r2SCAN predicts that tetragonal Mg₂S₃Zn (space group I-4m2) (temperature: 300, grain: 20) has a c-axis κ_lat at 300 K from first-principles Boltzmann transport (r²SCAN) of 10.97 W m⁻¹ K⁻¹.

r2SCAN predicts that triclinic Li₆O₃₀Sb₅Ta₅Zn₂ (space group P1) has an E_form of -2.3 eV atom⁻¹.

r2SCAN+rVV10 gives orthorhombic AlBrTe (space group Pnnm) an E_form of -0.9 eV atom⁻¹.

r2SCAN predicts that hexagonal ErHSe (space group P-6m2) has a density of 8.54 g/cm3 and an energy relative to the most stable decomposition products of -113 meV per atom.

r2SCAN+rVV10 predicts that monoclinic HfO₂S₂Ti (space group P2₁) has a magnetic moment of 0.0 μB per atom.

r2SCANh gives tetragonal Sb₂TiZn (space group I-42d) a cell volume per atom of 30 A^3/atom.

DD-RSH-CAM with spin-orbit coupling gives Zr3SeS5 (space group P31m) a theoretical DD-RSH-CAM minimum direct gap minus fundamental gap of 0.64 eV.

r2SCAN predicts that Ta4ReC4 (space group I4/m) has a bulk modulus of 305 GPa.

HSE06 predicts that orthorhombic HfO₆Pb₂ (space group Pnnm) has a magnetic moment of 0.0 μB per atom.

Boltzmann equation in PET-MAD, on a structure that the potential relaxed and DFT didn't gives orthorhombic HgRbTe₃Y (space group Cmcm) (temperature: 300) a MLIP-BTE fraction of phonon thermal conductivity arising from intermode tunneling at 300 K of 15.23 %, a four-phonon scattering fraction for heat-carrying phonons at 300 K (BTE, MLIP) of 15.6 %, a thermal-conductivity-weighted median phonon mean free path at 300 K from the BTE with a machine-learning interatomic potential of 8.7 nm, a lattice thermal conductivity κa at 300 K (Boltzmann transport, ML potential) of 0.90 W m⁻¹ K⁻¹, a κph,b (300 K, MLIP + BTE) of 0.26 W m⁻¹ K⁻¹ and a lattice thermal conductivity along [001] at 300 K obtained by solving the BTE with MLIP force constants of 0.68 W m⁻¹ K⁻¹.

HSE06 predicts that tetragonal AlN (space group P4₂/mnm) has an E_form of -1.5 eV atom⁻¹. Measurements on AlN (P63mc) find a formation enthalpy of -76.1 kcal/mol, or -1.65 eV/atom (298 K, dissociation pressure).

Boltzmann equation in PET-OMat, on a structure that the potential relaxed and DFT didn't predicts that AgSbS2 (space group C2/c) (temperature: 300) has a direction-averaged lattice thermal conductivity at 300 K from the phonon BTE with a machine-learning interatomic potential of 0.50 W m⁻¹ K⁻¹, a MLIP-BTE lattice thermal conductivity κL in the best-conducting direction at 300 K of 0.67 W m⁻¹ K⁻¹, a smallest eigenvalue of κ_lat (ML potential, phonon BTE, T = 300 K) of 0.37 W m⁻¹ K⁻¹, an anisotropy factor κ_lat(max)/κ_lat(min) at T = 300 K from the BTE with MLIP force constants of 1.81, a mean lattice contribution to the thermal conductivity at 300 K with all elements monoisotopic (Boltzmann equation, machine-learnt potential) of 0.50 W m⁻¹ K⁻¹ and a mean relative phonon linewidth at 300 K (BTE, machine-learning potential) of 6.20 %. In experiments on AgSbS2 (alloy, Fm-3m), the thermal conductivity is 0.4 W/(m K) (300 K).

r2SCAN gives Lu3ZrN4 (space group Pm-3m) a bulk modulus of 208 GPa.

r2SCAN with the gap of HSE06, with independent particles gives tetragonal LiMg₂NTe (space group P4/mmm) an imaginary part of the film's refractive index at 633 nm of 0.01 and a thin-film refractive index (n) at λ = 633 nm of 2.97.

r2SCAN gives Ti7O11 (space group C2/m) a density of 4.46 g/cm3, an energy relative to the most stable decomposition products of 17 meV per atom, a cohesive energy of 6.74 eV atom⁻¹ and a DOS at the Fermi level of 0.32 per eV per atom.

HSE06 predicts that Zn2Sn2As3P (space group C2) has a theoretical band gap Eg of 1.0 eV.